Calculated properties

Formula & Space group & System & Theory & Remark & Volume [Å³ per atom] & measured \\
\hline
Ta3Nb5Au2 & Amm2 & at 8 GPa & DFT (r2SCAN) & - & 17.1 & - \\
KTaF6 & R-3 & - & hybrid DFT (HSE06) & - & 23.9 & - \\
ordered GeS1.5Se0.5 & P1 & - & PET-MAD-S 1.6+D3(BJ) (machine-learned potential) & doubtful: it relaxed to a cell whose proportions differ from the given one's by over 8% & 27.6 & - \\
TiRh2Zn & Fm-3m & - & hybrid DFT (HSE06) & - & 13.7 & - \\
ordered K0.5Na0.5NbO3 & Pm & (001)-plane biaxial strain: -2.25% & DFT (r2SCAN) & - & 12.6 & - \\
VTi3C4 & Cmmm & - & HISS & - & 9.5 & - \\
N4S5 & P2_1 & - & r²SCAN+D3(BJ) & - & 19.5 & - \\
Sr2TeI2 & P-3m1 & (0001)-plane biaxial strain: -1% & r²SCAN+rVV10 & - & 41.8 & - \\
scheelite-type PbMoO4 & - & - & PET-OMAD-S (machine-learned potential) & - & 14.7 & volume = 14.90 Å³/atom (diffraction) \\
Zr2ZnAl3 & P6_3/mmc & - & DFT (r2SCAN) & - & 17.3 & - \\
TaMo5 & P4/mmm & - & EAM (force field) & - & 15.9 & - \\
LuAuF6 & R-3 & - & hybrid DFT (HSE06) & - & 18.8 & - \\